{"compound": "CuPt-ordered Ga2SbAs", "space_group": "R3m", "method": "DFT-PBEsol", "average volume per atom [Å^3/atom]": 25.6}
{"compound": "orthorhombic sodium metagermanate", "space_group": "Cmc21, orthorhombic", "method": "DFT (LDA)", "average volume per atom [Å^3/atom]": 13.2, "expt.": "volume 13.83 Å³/atom (diffraction)"}
{"compound": "gallium monosulfide", "system": "2D sheet", "method": "PBE+D3(BJ)", "CBM depth below vacuum [eV]": 3.69}
{"compound": "monoclinic In2Al2P2BiSb", "space_group": "Pm, monoclinic", "system": "m/n superlattice, m = 3, n = 3", "method": "DFT-PBE", "computed Eg [eV]": 0.00}
{"compound": "orthorhombic tantalum niobium bismuth phosphide (TaNb3Bi2P2)", "space_group": "Pmm2, orthorhombic", "method": "rVV10", "average DOS within approximately ±0.4 eV of the Fermi level [states/eV per atom]": 0.452}
{"compound": "trigonal SnPtSSeTe2", "space_group": "P3m1, trigonal", "system": "m/n superlattice, m = 1, n = 1", "method": "PBE+D3(BJ)", "average volume per atom [Å^3/atom]": 23.6}
{"compound": "monoclinic ZrWSn2Se4S4", "space_group": "C2/m, monoclinic", "system": "m/n superlattice, m = 1, n = 1", "method": "DFT-r2SCAN", "mean bond length at the S site for 3-fold coordination [angstrom]": 2.550, "mean bond length at the Se site for 3-fold coordination [angstrom]": 2.701}
{"compound": "tetragonal cesium rubidium tin bromide (CsRbSn2Br6)", "space_group": "P4/mmm, tetragonal", "system": "m/n superlattice, m = 2, n = 2", "method": "PET-OMAD-S (machine-learned potential)", "average volume per atom [Å^3/atom]": 38.0}
{"compound": "tungsten(IV) sulfide", "system": "2D sheet, bilayer, one layer rotated by 180°, S directly above S", "method": "PBE+D3(BJ)", "ionization energy [eV]": 5.50}
{"compound": "monoclinic hafnium zirconium tantalum selenide (HfZrTa2Se8)", "space_group": "P2/m, monoclinic", "method": "r²SCAN+D3(BJ)", "formation energy per atom [eV per atom]": -1.21}
{"compound": "orthorhombic HfGeSi", "space_group": "F222, orthorhombic", "method": "LAK", "remark": "doubtful: it includes the strain energy of another functional's geometry", "formation energy per atom [eV per atom]": -0.31}
{"compound": "tetragonal Fe2Co3Pt3 intermetallic", "space_group": "P-4m2, tetragonal", "method": "DFT-PBE", "net magnetic moment μ [μB/atom]": 1.50}
{"compound": "PtNi2Cu", "space_group": "P3m1", "method": "rSCAN", "net magnetic moment μ [μB/atom]": 0.37}
{"compound": "tetragonal FeCoNi intermetallic", "space_group": "I4mm, tetragonal", "method": "DFT-PBE", "net magnetic moment μ [μB/atom]": 1.64, "expt.": "Fe0.3333Co0.3333Ni0.3333 (alloy, Fm-3m): saturation moment per atom 1.7 μB (5 K, SQUID magnetometry)"}
{"compound": "TaMoW6", "space_group": "R-3m", "system": "1 + 1 superlattice", "method": "DFT-PBE", "incompressibility [GPa]": 286}
{"compound": "tin zinc selenide (SnZnSe2)", "system": "2D sheet, parallel bilayer, Se-on-Se stacking", "method": "PBE+D3(BJ)", "remark": "doubtful", "CBM depth below vacuum [eV]": 5.57}
{"compound": "ZnCdHg2S4", "space_group": "Pm", "system": "1 + 1 superlattice", "method": "GLLB-SC", "hole conductivity effective mass (directional harmonic mean) [m_0]": 0.287}
{"compound": "gallium(III) antimonide", "method": "PET-OMat-S (machine-learned potential)", "polycrystalline shear modulus in the Voigt-Reuss-Hill approximation [GPa]": 30.32, "Hill Young's modulus EH [GPa]": 74.48, "stiffness matrix element C11 [GPa]": 74.48, "stiffness matrix element C12 [GPa]": 31.29, "stiffness matrix element C44 [GPa]": 38.05, "Poisson's ratio from the Hill-averaged bulk and shear moduli": 0.228, "expt.": "shear modulus 34.2 GPa (isotropic average of measured elastic constants), Young's modulus 88 GPa (zincblende, isotropic polycrystal average), C11 88.5 GPa (single crystal, 298 K, adiabatic), C12 40.26 GPa (zincblende, 298 K), C44 43.2 GPa (300 K), Poisson's ratio 0.3 (sphalerite)"}
{"compound": "trigonal Cd2SiGeN4", "space_group": "P3m1, trigonal", "system": "m/n superlattice, m = 2, n = 2", "method": "PET-MAD-S 1.6 (machine-learned potential)", "formation energy per atom [eV per atom]": -0.01}
{"compound": "monoclinic HfTiSiGe", "space_group": "Pm, monoclinic", "method": "DFT-r2SCAN", "average DOS within approximately ±0.4 eV of the Fermi level [states/eV per atom]": 0.330}
{"compound": "hexagonal Ba3NBi", "space_group": "P63/mmc, hexagonal", "method": "PBE+D4", "formation energy per atom [eV per atom]": -0.87}
{"compound": "rhombohedral titanium chromium cobalt antimonide (TiCrCo2Sb2)", "space_group": "R3m, rhombohedral", "method": "DFT-PBE", "remark": "doubtful", "net magnetic moment μ [μB/atom]": 0.33}
{"compound": "SnSSe", "system": "2D sheet", "method": "PBEsol+D3", "computed lowest direct bandgap [eV]": 1.374}
{"compound": "indium gallium sulfide (InGaS2)", "system": "2D sheet, 2L, θ = 180°, S atop In", "method": "HSE06@PBE", "computed Eg [eV]": 2.19}
{"compound": "Si3H", "system": "2D sheet, two monolayers in the same orientation, hydrogen above silicon", "method": "DFT (LDA)", "CBM depth below vacuum [eV]": 3.96}
{"compound": "monoclinic Sc2AlBP4", "space_group": "Pm, monoclinic", "method": "RPBE", "remark": "doubtful: so small a gap may close between the k-points", "computed Eg [eV]": 0.08}
{"compound": "orthorhombic La2Pt2SiGe", "space_group": "Imm2, orthorhombic", "system": "m/n superlattice, m = 1, n = 1", "method": "PET-OMat-S (machine-learned potential)", "ΘD (elastic) [K]": 184.2}
{"compound": "trigonal gadolinium scandium oxide", "space_group": "P3m1, trigonal", "system": "m/n superlattice, m = 1, n = 1", "method": "DFT-PBEsol", "largest local spin magnetic moment μ_spin [Bohr magnetons]": 6.893}
{"compound": "monoclinic iron cobalt nickel boride (Fe2CoNiB4)", "space_group": "Pm, monoclinic", "system": "m/n superlattice, m = 2, n = 2", "method": "DFT-PBE", "average DOS within approximately ±0.4 eV of the Fermi level [states/eV per atom]": 0.589, "spin polarization near the Fermi level [%]": -37.82, "largest local spin magnetic moment μ_spin [Bohr magnetons]": 0.911}
{"compound": "monoclinic InMgSiN3", "space_group": "Cc, monoclinic", "method": "DFT-r2SCAN", "hole conductivity effective mass (directional harmonic mean) [m_0]": 1.018}
{"compound": "trigonal yttrium orthoscandate", "space_group": "P-3m1, trigonal", "system": "m/n superlattice, m = 2, n = 2", "method": "DFT-r2SCAN", "hole conductivity effective mass (directional harmonic mean) [m_0]": 1.259}
{"compound": "monoclinic Sn2TeSSe2", "space_group": "P2/m, monoclinic", "system": "m/n superlattice, m = 2, n = 2", "method": "PBE+D3(BJ)", "formation energy per atom [eV per atom]": -0.31}